Experiment gives Sr3PbO (Pm-3m) a volume of 27.32 Å³/atom (diffraction). MACE-MPA-0 (machine-learned potential) gives antiperovskite Sr3PbO (Pm-3m) a volume of 28.0 Å³/atom.
GGA-PBEsol gives the (001) surface of NbW2 (I4/mmm) (4.8 Å film) a density of states within about 0.2 eV of the Fermi level of 2.045 states/eV per atom.
GGA-PBEsol predicts that the (001) surface of rock-salt CdS (Fm-3m) (13.6 Å film) has a mean distance to the nearest neighbour of 2.659 Å, a distance between the film's outermost nuclei of 10.90 Å and a shortest distance between two atoms of 2.608 Å.
PBE+D3(BJ) gives a 2D sheet of S1 Se1 Sn1 (P3m1) (N = 4 layers) a mean distance to the nearest neighbour of 2.642 Å, a height between the outermost atoms of 20.92 Å and a mean spacing of the layers of 5.965 Å.